DFT results

| crystal | space group | case | theory | result | observed |
|---|---|---|---|---|---|
| YSeF (yttrium fluoroselenide) | P4/nmm, no. 129 | - | r2SCAN | lattice parameter along the a axis 3.874 angstrom; length of lattice vector c 7.078 angstrom; density ρ 5.841 g/cc; average distance from each atom to its closest neighbor 2.613 angstrom | - |
| KAg3ZrSe4 | P-43m | +0.8% uniaxial strain along [110] | HISS | theoretical band gap 2.44 eV | - |
| Mg2CaBN3 | P63/mmc | - | HSE12 | theoretical band gap 1.19 eV | - |
| Hf3NbC2Si2 | P3m1 | - | r2SCAN | DOS near E_F (about ±0.2 eV) 0.444 states/eV per atom | - |
| ε-indium monoselenide | P-6m2, no. 187 | +0.5% [11-20] uniaxial strain | HSE06+D3 | theoretical band gap 1.18 eV | unstrained InSe (P-6m2): band gap 1.31 eV (4 K, near-band-edge photoluminescence peak) |
| Pt2HfSc2 | P-3m1, no. 164 | - | LDA | ΔH_f -0.94 eV atom⁻¹ | - |
| ordered W0.5Mo0.5Rh | Cmmm, no. 65 | - | r2SCAN | DOS near E_F (about ±0.2 eV) 0.520 states/eV per atom; direction-averaged Drude plasma frequency 7.178 eV; directionally averaged resistivity–mean free path product 7.699 10⁻¹⁶ Ω m² | - |
| ZnCdMgO3 | P-3m1, no. 164 | - | SevenNet-l3i5 (machine-learned potential) | frequency of the lowest Γ-point optical mode (negative values denote imaginary frequencies) 53.26 cm^-1 | - |
| Y2RhPd | Fm-3m | - | r2SCAN | electrical resistivity at 300 K 8.2 micro-ohm cm | - |
| ordered Rb2S0.5Se0.5 | P4/mmm, no. 123 | - | mBEEF | ΔH_f -1.22 eV atom⁻¹ | - |
| ScYO4 | Cm | - | r2SCAN | frequency of the lowest Γ-point optical mode (negative values denote imaginary frequencies) 166.1 cm^-1; mean phonon thermal conductivity κ_ph at a temperature of 300 K 12.06 W m⁻¹ K⁻¹; average lattice thermal conductivity of the isotopically pure crystal at 300 K 12.06 W m⁻¹ K⁻¹ | - |
| PbZr2Y2Sb | Imma, no. 74 | - | HSE06 | average volume per atom 26.1 A^3/atom | - |